Simulation summary

ThNbAsH (No. 129) was studied in GGA-PBEsol, where its volume equals 17 Å³/atom.
Within r²SCAN, CuTaS2 (No. 186) is found to have a volume of 16 Å³/atom.
AgCuB2S4 (No. 7) was studied in HSEsol, where its volume equals 15 Å³/atom.
NaLiN (No. 139) was studied in r2SCAN+rVV10, where its volume equals 17 Å³/atom.
NpGeO4 (No. 141) was studied in GGA-PBE, where its volume equals 14 Å³/atom.
Within GGA-PBE, Na2Pd (I4/mcm) (no spin) is found to have a volume of 24 Å³/atom.
As measured, GaPO4 (P3121) has a volume of 12.74 Å³/atom (293 K, diffraction). Within r²SCAN, GaPO4 (No. 35) is found to have a volume of 22 Å³/atom.
Within r2SCAN+rVV10, Mn2CrF6 (No. 2) is found to have a volume of 13 Å³/atom.
Within HSE, RbSrAlF6 (I-4) is found to have a volume of 15 Å³/atom.
Ra3BaCo4O12 (No. 25) was studied in r²SCAN, where its volume equals 14 Å³/atom.
Experiment gives PbS (Fm-3m) a volume of 26.15 Å³/atom (diffraction). Within GGA-PBE, PbS (No. 6) is found to have a volume of 48 Å³/atom.
FeMoO(PO4) (C2/c) was studied in r²SCAN, where its volume equals 12 Å³/atom.
Experimentally, NaCrSe2 (R-3m) has a volume of 20.50 Å³/atom (300 K, diffraction). NaCrSe2 (No. 166) was studied in r²SCAN, where its volume equals 21 Å³/atom.
La3O4Br (No. 63) was studied in r2SCAN+rVV10, where its volume equals 21 Å³/atom.
Within r²SCAN, LiLaSn (No. 194) is found to have a volume of 27 Å³/atom.
Ba2Pt9B6 (No. 191) was studied in r²SCAN, where its volume equals 16 Å³/atom.
Within r²SCAN, Mn2TlSbTe (No. 109) is found to have a volume of 30 Å³/atom.
Within r²SCAN, Al2PbAs2S (R3m) is found to have a volume of 24 Å³/atom.
Within r²SCAN, Tm3Lu3AuBi2 (No. 189) is found to have a volume of 27 Å³/atom.
Within GGA-PBE, WC-type CrC (NM calculation) is found to have a volume of 8 Å³/atom.
ScFe2B2 (No. 139) (NM calculation) was studied in r²SCAN, where its volume equals 10 Å³/atom.
Within r2SCAN+rVV10, ordered HfBr1.5Cl1.5 (No. 8) is found to have a volume of 27 Å³/atom.
Within r²SCAN, CsAuSc2S4 (P-3m1) is found to have a volume of 24 Å³/atom.
Within r²SCAN, Tl4GdTe3 (I4/mcm) is found to have a volume of 32 Å³/atom.
Cs3Sn2I9 (No. 160) was studied in r2SCAN+rVV10, where its volume equals 44 Å³/atom.
Within r2SCAN+rVV10, Ta4As2Te3 (No. 160) is found to have a volume of 21 Å³/atom.
Within vdW-DF3-opt2, PdSeS (No. 2) is found to have a volume of 20 Å³/atom.
Measurements on LiClO4 (Pnma) find a volume of 11.91 Å³/atom (173 K, diffraction). LiClO4 (No. 148) was studied in r2SCAN+rVV10, where its volume equals 14 Å³/atom.
Mn2(CN2)N (No. 166) was studied in r²SCAN, where its volume equals 10 Å³/atom.
I2O5 (Cc) was studied in r2SCAN+D4, where its volume equals 16 Å³/atom.
Experiment gives BaC4O4 (I4/mcm) a volume of 13.94 Å³/atom (diffraction). BaC4O4 (No. 140) was studied in r²SCAN, where its volume equals 14 Å³/atom.
Ho4In2O9 (C2/m) was studied in r²SCAN, where its volume equals 13 Å³/atom.